Task: estimate the DFT-PBEsol result for Pb3ZnS4 (R-3m).
Answer: heat of formation -0.51 eV per atom

Q: What does DFT-PBEsol give for MnFe3Co2Ni4 (Pmm2) (remark: doubtful)?
A: The mean atomic volume is 10.6 Å³ per atom.

Q: What does PBEsol+D3(BJ) give for stannite copper cadmium germanium selenide ((001) in-plane biaxial strain of -1%)?
A: The mean atomic volume is 21.8 Å³ per atom.

Task: estimate the optB88-vdW result for Mn6NiBi2 (P-62m) ((10-10) in-plane biaxial strain of -1%).
Answer: density of states N(E) averaged over approximately EF ± 0.2 eV 0.516 states/eV per atom and largest local magnetic moment (spin contribution) 3.853 μB

Task: estimate the OFR2 result for MnRh2SeO8 (P2/m).
Answer: density of states N(E) averaged over approximately EF ± 0.4 eV 0.410 states/eV per atom, spin polarization around the Fermi energy 6.81 % and largest local magnetic moment (spin contribution) 2.442 μB

Q: What does MACE-MPA-0 (machine-learned potential) give for Ba2PdS (R-3m)?
A: The mean atomic volume is 34.8 Å³ per atom.

Task: estimate the rVV10 result for C18H12F4 (P-1) (under uniaxial strain of +2% in the [010] direction).
Answer: energy difference ΔE with respect to the unstrained lattice -0.165 meV/atom and tension-positive uniaxial stress -0.050 GPa

Q: What does GAM give for H2GaCl5 (P1) (remark: doubtful: it includes the strain energy of another functional's geometry)?
A: The heat of formation is -0.85 eV per atom.

Q: What does SCAN+rVV10 give for Y2Al3BN6 (R3)?
A: The calculated lowest direct bandgap is 3.030 eV.

Q: What does r²SCAN+D4 give for BaLaNO (Pca21) (remark: doubtful: it includes the strain energy of another functional's geometry)?
A: The heat of formation is -2.19 eV per atom.

Task: estimate the r²SCAN+rVV10 result for carbon ditelluride (Cmce) (at 2 GPa).
Answer: density of states N(E) averaged over approximately EF ± 0.2 eV 0.059 states/eV per atom and enthalpy relative to the P42/mnm phase -53.42 meV/atom

When CoFe (Pm-3m) is measured, the saturation moment per atom is 2.35 μB (CuZn type, 0 K, ordered state).
Task: estimate the DFT (LDA) result for B2 CoFe (Pm-3m).
Answer: net magnetic moment μ 2.18 μB per atom

Task: estimate the DFT-r2SCAN result for RbLiH2Br2Cl2 (C2) (under uniaxial strain of +1.2% in the [010] direction).
Answer: electron band mass 0.44 mₑ

Task: estimate the DFT-r2SCAN result for Sr2Ca2Mg2P2BiSb (Cm).
Answer: heat of formation -1.13 eV per atom

When IrPb (P63/mmc) is measured, the volume is 19.21 Å³/atom (diffraction).
Q: What does PET-OMAD-S (machine-learned potential) give for IrPb (Cmcm)?
A: The mean atomic volume is 20.8 Å³ per atom.

Q: What does PET-OMat-S (machine-learned potential) give for BeSnZnSe3 (P3m1) (remark: doubtful: it relaxed to a cell whose proportions differ from the given one's by over 8%)?
A: The heat of formation is -0.42 eV per atom.

Q: What does rVV10 give for 1T-platinum(IV) sulfide (remark: doubtful: the gap is so narrow that the bands may be inverted)?
A: The electron band mass is 0.26 mₑ.

Q: What does DFT (LDA) give for Y2ScAlO6 (R-3) (under uniaxial strain of -0.8% in the [0001] direction)?
A: The mean atomic volume is 10.8 Å³ per atom.

Q: What does DFT-PBEsol give for terbium oxyselenide (I4/mmm)?
A: The calculated energy gap is 0.00 eV.

Q: What does DFT-r2SCAN give for CaCu3PdZn2 (Fmm2) ((001) in-plane biaxial strain of -1.6%)?
A: The energy difference ΔE with respect to the unstrained lattice is 4.729 meV/atom and the avg. in-plane stress (+ = tension) is -3.170 GPa.

Task: estimate the PBEsol+DMFT result for molybdenum diselenide (C2/m) (at 2 GPa).
Answer: largest lasting magnetic moment of any d shell in the paramagnetic regime 0.088 μB, largest unscreened (instantaneous) d-shell local moment 1.733 μB and quasiparticle mass enhancement factor m*/mb 1.054

Q: What does HSE06+D3(BJ) give for SNF (P-421c) (at 1 GPa)?
A: The calculated energy gap is 4.79 eV.

Experiment gives Mo2C (hexagonal, P63/mmc) a density of 9.12 g/cm³ (theoretical density).
Q: What does DFT-r2SCAN give for dimolybdenum carbide (P-31m)?
A: The cell length a is 5.223 Å, the unit-cell parameter c is 4.755 Å, the density ρ is 9.043 g/cm3 and the mean nearest-neighbour distance is 2.105 Å.

Task: estimate the DFT-PBEsol result for BaFePtP2 (F222) (under uniaxial strain of -3% in the [110] direction).
Answer: net magnetic moment μ 0.00 μB per atom

Q: What does HISS give for Sc8SnGe3N2 (Amm2)?
A: The calculated energy gap is 0.00 eV.

Experimentally, unstrained CHN5O3 (Cc) has a volume of 11.22 Å³/atom (173 K, diffraction).
Q: What does r²SCAN+D3(BJ) give for CHN5O3 (Cc) (under uniaxial strain of -2.4% in the [001] direction) (remark: doubtful: two programs disagree under rVV10)?
A: The mean atomic volume is 10.9 Å³ per atom.

Q: What does DFT-r2SCAN give for HfPdAgAl (F-43m)?
A: The mean atomic volume is 16.9 Å³ per atom.

Q: What does SevenNet-l3i5 (machine-learned potential) give for ordered YAs0.5Sb0.5 (R-3m)?
A: The heat of formation is -1.34 eV per atom.

Q: What does DFT-r2SCAN give for Ca4Zn2N2BiSb (I4/mmm)?
A: The mean atomic volume is 20.5 Å³ per atom.

Task: estimate the r²SCAN+rVV10 result for VSn2PtS8 (P2/m).
Answer: mean atomic volume 20.7 Å³ per atom

Q: What does HISS give for KLiMnO2 (C2/m) (FM state)?
A: The net magnetic moment μ is 1.00 μB per atom.

Experiment gives AlPO4 (phase not stated) an optical gap of 8.1 eV.
Q: What does HSE06@PBE give for beta-berlinite (aluminium phosphate)?
A: The calculated energy gap is 7.47 eV.